Simulation summary

Compound & Symmetry & Case & expt. & Theory & Result \\
\hline
Ac$_{3}$SbSe$_{3}$ & C2 & V$_{Se}$[0], under selenium-rich conditions & - & r2SCAN+rVV10 & formation energy 4.5 eV \\
YCuOSe & P4/nmm & (103) surface & - & r2SCAN+rVV10 & surface energy 1.0 J/m2 \\
MgAl$_{6}$Si$_{3}$C$_{6}$O$_{4}$ & C2 & - & - & r2SCAN & formation energy -1.2 eV/atom \\
NbSeS$_{2}$ & P2$_{1}$/m & - & - & optB86b-vdW & net magnetic moment 0.0 μB/atom \\
Y$_{2}$HfS$_{5}$ & Pnma & H$_{i}$ & - & r2SCAN, against HSE06's band edges & defect's deepest level, from the nearer band edge 0.50 eV; defect's donor level, below the conduction-band bottom 0.50 eV; defect's acceptor level, above the valence-band top 1.55 eV \\
CdZnSeS & P3m1 & - & Cd0.5Zn0.5S0.5Se0.5 (wurtzite, P63mc): band gap 2.45 eV (film, 300 K, optical transmission) & DD-RSH-CAM with spin-orbit coupling & theoretical band gap 2.8 eV \\
SiC: 4H-SiC with 3 C and 1 O added, and 2 Si removed, structure b513d5 & - & - & - & our DFT code (PBEsol) & energy from the start -6.56 eV \\
ThSnBr$_{6}$ & P-6 & - & - & r2SCAN+rVV10 & density 5.71 g/cm³; energy above competing phases 22 meV/atom; cohesive energy 3.86 eV/atom \\
NiS & F-43m & - & NiS (millerite, R3m): density 5.25 g/cm³; NiS (phase not stated): cohesive energy 797 kJ/mol (heats of formation) & PBE & density 4.70 g/cm³; energy above competing phases 29 meV/atom; cohesive energy 4.26 eV/atom; states at Fermi level 1.04 per eV per atom \\
LiPd$_{2}$Pb & Fm-3m & (331)-oriented surface & - & PBE & surface energy 0.7 J/m2 \\
(CH$_{3}$)$_{2}$PH adsorbed on a Si–Si dimer of the Si(100) surface under +2% strain & - & - & - & PySCF (PBE-D3) & binding energy of the intact molecule 1.58 eV; barrier to moving the hydrogen 0.545 eV; binding energy of the split molecule 2.51 eV; energy released on splitting 0.930 eV \\
Tl2Ba2S3 & I213 & - & - & r2SCAN & net magnetic moment 0.0 μB/atom \\
Rh$_{2}$Cu & P-3m1 & (0001)-oriented surface & - & RPBE & adsorption energy of CH3 by RPBE 1.13 eV \\
K2PdF4 & I4/mmm & - & - & r2SCAN+rVV10 & volume 18 Å³/atom \\
Li$_{3}$BiHS$_{4}$ & P-6m2 & - & - & r2SCAN+rVV10 & net magnetic moment 0.0 μB/atom \\
Ge: the Ge(001) surface with 3 P and 3 H added, structure ce653b & - & - & - & our DFT code (PBEsol) & energy from the start 0.15 eV \\